Computed values

Hf2GeSiO8 [Pm], applied [001]–[010] shear of +1.5% | HSE06@PBE | computed E_g (direct): 4.467 eV
t-zirconia, uniaxial [110] strain of +2.4% | DFT-r2SCAN | electron effective mass: 0.80 m_e
HfTiO4 [C2/m], +3% uniaxial strain along [010], other dimensions held | SevenNet-0 (machine-learned potential) | E_strain: 10.46 meV atom⁻¹ | uniaxial stress (tension positive): 8.241 GPa
GeSi5N8 [Pm], +2.25% biaxial strain in the (001) plane | MACE-MPA-0+D3(BJ) (machine-learned potential) | mean atomic volume: 11.0 A^3/atom
NiO [R-3m] | DFT-PBEsol | unit-cell edge length a: 2.923 Å | c-axis length: 7.090 Å | ρ_calc: 7.093 g/cc | average distance from each atom to its closest neighbor: 2.060 Å | shortest O–neighbor distance in the first coordination shell: 2.060 Å | distance from oxygen to the furthest atom in its first coordination sphere: 2.060 Å; vs experimental value: a = 4.18 Å (NaCl type, rhombohedrally distorted), density = 6.79 g/cm³ (trigonal, 296 K, X-ray density)
SiGe [P-6m2], under biaxial strain of -1.5% in the (10-10) plane | HSE06@PBE | computed band gap: 0.68 eV; vs experimental value: Si0.5Ge0.5 (alloy, amorphous): optical gap = 1.45 eV (film, hydrogenated a-Si,Ge:H, about 50 at.% Ge, glow discharge, Tauc plot)
CuPt-ordered Ga2AsSb [R3m] | PET-OMAD-S (machine-learned potential) | mean atomic volume: 25.6 A^3/atom
Pb2HgCl6 [I4/mmm] | DFT-r2SCAN | formation energy from the elements: -1.01 eV/atom
CaH4MgO4, nanosheet | DFT-PBE | IP: 4.70 eV
lanthanum pentaphosphide [P21/m], under biaxial strain of +1.5% in the (001) plane | DFT-PBE (remark: doubtful: the gap is so narrow that the bands may be crossed or inverted) | computed E_g (direct): 0.497 eV
WMoGe2Si2 [Cm] | PET-OMAD-S (machine-learned potential) | min. optical phonon freq. at Γ (imag. as negative): 142.4 cm⁻¹
HfVO4 [I-4m2], AFM, alternating (001) planes | DFT-PBEsol (remark: doubtful) | density of states within about 0.4 eV of the Fermi energy: 0.454 states/eV per atom
calcite (calcium carbonate), +1.6% (0001) biaxial strain, out-of-plane dimension fixed | DFT-r2SCAN | hole effective mass (harmonic mean over directions): 2.805 m_e | E_strain: 3.631 meV atom⁻¹ | average in-plane stress (σ_xx + σ_yy)/2 (tensile > 0): 3.358 GPa
Ni4SiGe3 [I4mm] | MACE-MPA-0 (machine-learned potential) | compression modulus: 141 GPa
PtPd2NiGe4 [Pm], under biaxial strain of -1.5% in the (001) plane | DFT-PBE | density of states within about 0.2 eV of the Fermi energy: 0.339 states/eV per atom | E_strain: 4.244 meV atom⁻¹ | average in-plane stress (σ_xx + σ_yy)/2 (tensile > 0): -2.817 GPa
Na2O [Pn-3m] | PET-OMAD-S (machine-learned potential) (remark: doubtful: the cell is unstable against strain in DFT) | compression modulus: 34 GPa; vs experimental value: Na2O (Fm-3m): bulk modulus = 55.6 GPa (synchrotron powder X-ray diffraction in a diamond anvil cell)
La2YScO6 [P3m1] | DFT (LDA) | computed E_g (direct): 3.292 eV
WMoN2 [P-3m1], +2% biaxial strain in the (0001) plane | DFT-PBE | mean atomic volume: 10.4 A^3/atom
TiSiC2 [P3m1] | PBE0 | computed E_g (direct): 2.206 eV
cubic barium zirconate [Pm-3m] | DFT-r2SCAN | polycrystalline Poisson's ratio ν (Hill average): 0.244 | longitudinal acoustic velocity (polycrystalline average): 6.945 km/s | polycrystalline shear wave velocity: 4.041 km/s | Debye temperature Θ_D from the average sound velocity: 542.6 K; vs experimental value: Poisson's ratio = 0.31, Debye temperature = 544 K (from elastic constants, ultrasonic pulse echo)
spinel ZnIn2O4 [Fd-3m], +2% uniaxial strain along [110] | DFT-PBEsol | electron effective mass: 0.17 m_e
Rb7CrP4 [Pmn21] | DFT-PBE | formation energy from the elements: -0.22 eV/atom
hcp palladium [P63/mmc], under biaxial strain of -1% in the (10-10) plane | rev-vdW-DF2 | density of states within about 0.2 eV of the Fermi energy: 2.429 states/eV per atom | E_strain: 2.442 meV atom⁻¹ | average in-plane stress (σ_xx + σ_yy)/2 (tensile > 0): -2.221 GPa
CsY2CAs [P4mm] | PET-MAD-S 1.6 (machine-learned potential) | elastic modulus C44: 7.01 GPa